trigonal CsKCd₂As₂ in P3m1, no. 156 by r2SCAN => E_f -0.45 eV/atom
rhombohedral Pb₄GeS₂Se₃ in R-3m, no. 166 by r2SCAN (remark: doubtful) => electron effective mass m* 0.15 m₀
trigonal AuCo₅Sn₆ in P-3m1, no. 164 by r2SCAN => average volume per atom 18.0 A^3/atom
orthorhombic CaFeOS in Cmc2₁, no. 36, fixed CaCoOS cell by r2SCAN => maximum site-projected spin moment 3.296 μ_B
Ca2MnWO6 in P21/c by AK13 => total magnetic moment per atom 0.50 μ_B/atom
hexagonal CaAg₂ in P6/mmm, no. 191 by mBEEF => average volume per atom 24.3 A^3/atom; vs lab value: CaAg2 (Imma): volume 23.05 Å³/atom (diffraction)
C2H8N4O3 in P21/c, at 1.5 GPa by HSE06+D3(BJ) => computed bandgap 6.91 eV
monoclinic HfZr₂S₃Te₃ in Cm, no. 8, +2.4% isotropic strain within the (001) plane by LDA => density of states within about 0.2 eV of the Fermi energy 0.173 states/eV per atom
monoclinic C₇H₃F₂N in P2₁/m, no. 11, external pressure of 1 GPa by r2SCAN+D3(BJ) (remark: doubtful) => harmonic mean of the directional hole effective masses 2.709 m₀
LiCa2RuO6 in I4/m, -0.8% uniaxial strain along [110] by r2SCAN => density of states within about 0.2 eV of the Fermi energy 0.314 states/eV per atom, degree of spin polarisation around EF 98.57 %, maximum site-projected spin moment 0.624 μ_B, E_strain 0.256 meV/atom, axial stress under uniaxial loading (tensile positive) -0.991 GPa
tetragonal Sr₂Sc₂O₅ in P4/mmm, no. 123, -1.5% isotropic strain within the (100) plane by PBEsol => E_strain 2.183 meV/atom, average in-plane stress (tensile positive) -1.708 GPa
tetragonal SrAgAl₃Ga₃ in P4mm, no. 99, -1.5% isotropic strain within the (100) plane by N12-SX => computed bandgap 0.00 eV
monoclinic Y₃Sc₂SiTe₅ in C2/m, no. 12, -1.6% isotropic strain within the (010) plane by HSE06 => density of states within about 0.4 eV of the Fermi energy 0.236 states/eV per atom, E_strain 6.640 meV/atom, average in-plane stress (tensile positive) -2.386 GPa
rock-salt CdS in Fm-3m, at 7.5 GPa by r2SCAN => average volume per atom 18.9 A^3/atom; vs lab value: CdS (F-43m) at ambient pressure: volume 24.81 Å³/atom (diffraction)
tetragonal Ru₂CoNiAl₄ in P4/mmm, no. 123 by PBEsol => density of states within about 0.2 eV of the Fermi energy 0.506 states/eV per atom
orthorhombic CoAg₆Cu₅ in Immm, no. 71 by r2SCAN => total magnetic moment per atom 0.16 μ_B/atom
rhombohedral PtCo₃Ni in R3m, no. 160, ε = +1.5% along [010], all other strain components zero by HSEsol => computed bandgap 0.00 eV
trigonal TiSn₂NbSe₈ in P3m1, no. 156 by r2SCAN+D3(BJ) => density of states within about 0.4 eV of the Fermi energy 0.285 states/eV per atom, isotropic shear modulus μ (Hill approximation) 23.26 GPa, Young's modulus (Voigt–Reuss–Hill average) 57.50 GPa, single-crystal elastic constant C11 123.4 GPa, single-crystal elastic constant C12 29.98 GPa, single-crystal elastic constant C13 11.33 GPa
Cs2AuBi in Cmcm, -3% biaxial strain in the (100) plane by HSE06 => average volume per atom 43.4 A^3/atom
trigonal Ru₂AgCu₅ in P3m1, no. 156 by r2SCAN => cell parameter a 2.631 Å, cell length c 17.29 Å, mass density 10.06 g/cc, mean nearest-neighbor separation 2.567 Å, shortest Ru nearest-neighbour distance 2.624 Å, maximum first-shell Ru–neighbour separation r_max 2.915 Å
CrIr2Ge in Fm-3m by PBEsol => softest optical mode frequency at q = 0 (negative if unstable) 103.3 cm-1
orthorhombic HfV₂Ta₆C₆ in Immm, no. 71, -3.6% isotropic strain within the (010) plane by PET-OMAD-S (machine-learned potential) => E_strain 50.38 meV/atom, average in-plane stress (tensile positive) -19.23 GPa
orthorhombic Sr₂IrPtGa₄ in Amm2, no. 38 by HSE06 (remark: doubtful: it includes the strain energy of another functional's geometry) => E_f -0.72 eV/atom
orthorhombic Zr₃WN₆ in Cmc2₁, no. 36 by r2SCAN => computed bandgap 1.96 eV